DFT (PBEsol) run on AuAg4In (space group #10) finished: average volume per atom = 17.4 Å3/atom
DFT (r2SCAN) run on Li3SbS4 (space group P-43m), -0.5% biaxial strain in the (001) plane finished: average volume per atom = 21.6 Å3/atom
DFT (LDA) run on SnPbGe2Si8 (space group #1), -1.2% biaxial strain in the (010) plane finished: average volume per atom = 21.6 Å3/atom
hybrid DFT (HSE06) run on Zn2Ga2Sn2BiSb5 (space group #5) finished: average volume per atom = 31.4 Å3/atom
SCAN run on L12 MnPt3 (space group #221) finished: average volume per atom = 14.4 Å3/atom; vs measured: volume 14.83 Å³/atom (diffraction)
r2SCAN+SOC run on Ru5Ag3 (space group Amm2) finished: average volume per atom = 15.2 Å3/atom
DFT (LDA) run on YAu (space group P63/mmc) finished: average volume per atom = 24.2 Å3/atom; vs measured: YAu (Pm-3m): volume 22.54 Å³/atom (diffraction)
DFT (r2SCAN) run on Sr2TaNbF14 (space group #6), +1.5% biaxial strain in the (001) plane finished: average volume per atom = 13.3 Å3/atom
EAM (force field) run on NiPt2 (space group #139) finished: average volume per atom = 13.4 Å3/atom
MACE-MPA-0 (machine-learned potential) run on MoPt2-type VNi2, +1.6% biaxial strain in the (010) plane finished: average volume per atom = 11.7 Å3/atom; vs measured: unstrained VNi2 (Immm): volume 11.57 Å³/atom (diffraction)
DFT (r2SCAN) run on Sc3Ru2Au (space group #123) finished: average volume per atom = 17.2 Å3/atom
MACE-MPA-0 (machine-learned potential) run on Cs3TaS2Se2 (space group #42), -2% biaxial strain in the (001) plane finished: average volume per atom = 38.6 Å3/atom
r2SCAN+D3(BJ)+SOC run on Cu2SiSe3 (space group Imm2), at 2 GPa finished: average volume per atom = 19.8 Å3/atom
MACE-MPA-0 (machine-learned potential) run on BaSrCuO2Se (space group #139) finished: average volume per atom = 19.5 Å3/atom
hybrid DFT (HSE06) run on Hf6NiGe2 (space group #189) finished: average volume per atom = 19.1 Å3/atom
DFT (LDA) run on SnCdSe2 (space group #186) finished: average volume per atom = 27.4 Å3/atom
HSE12s run on MgIn2Sc3Cu6 (space group #71) finished: average volume per atom = 16.6 Å3/atom
DFT (LDA) run on D022 TaNi3, -3.6% biaxial strain in the (001) plane finished: average volume per atom = 11.1 Å3/atom; vs measured: unstrained TaNi3 (I4/mmm): volume 12.26 Å³/atom (diffraction)
DFT (PBEsol) run on LaTaO4 (space group #125) finished: average volume per atom = 13.6 Å3/atom; vs measured: LaTaO4 (Cmc21): volume 13.61 Å³/atom (diffraction)
SCAN run on InAl2BN4 (space group P-42m), at 7.5 GPa finished: average volume per atom = 9.9 Å3/atom
BEEF-vdW run on Cu2In (space group R3m) finished: average volume per atom = 16.8 Å3/atom
SG4 run on Pt4Al (space group #87) finished: average volume per atom = 14.8 Å3/atom
DFT (PBEsol) run on Ta2WSiC4 (space group #156), +0.8% biaxial strain in the (0001) plane finished: average volume per atom = 12.8 Å3/atom
PET-OMat-S (machine-learned potential) run on YTiB4 (space group #47), 1 + 1 superlattice finished: average volume per atom = 10.3 Å3/atom
DFT (r2SCAN) run on InGaAlAs3 (space group #25) finished: average volume per atom = 24.6 Å3/atom
DFT (r2SCAN) run on ordered Al0.5Ga0.5O (space group #9) finished: average volume per atom = 15.0 Å3/atom
PET-MAD-S 1.6 (machine-learned potential) run on zinc-blende CdSe (space group F-43m) finished: average volume per atom = 28.9 Å3/atom; vs measured: CdSe (P63mc): volume 28.05 Å³/atom (diffraction)
rVV10 run on GaSeBr (space group #11) finished: average volume per atom = 28.4 Å3/atom
hybrid DFT (HSE06) run on CaIr2SiGe (space group #107), -1% biaxial strain in the (100) plane finished: average volume per atom = 16.9 Å3/atom
BEEF-vdW run on BaCa3MgTe5 (space group Cm) finished: average volume per atom = 34.5 Å3/atom
vdW-DF run on MgCd2Hg2Se5 (space group I-4m2) finished: average volume per atom = 31.7 Å3/atom
r2SCAN+D3(BJ) run on thortveitite-type In2Ge2O7 (space group C2/m) finished: average volume per atom = 12.9 Å3/atom; vs measured: volume 12.73 Å³/atom (300 K, diffraction)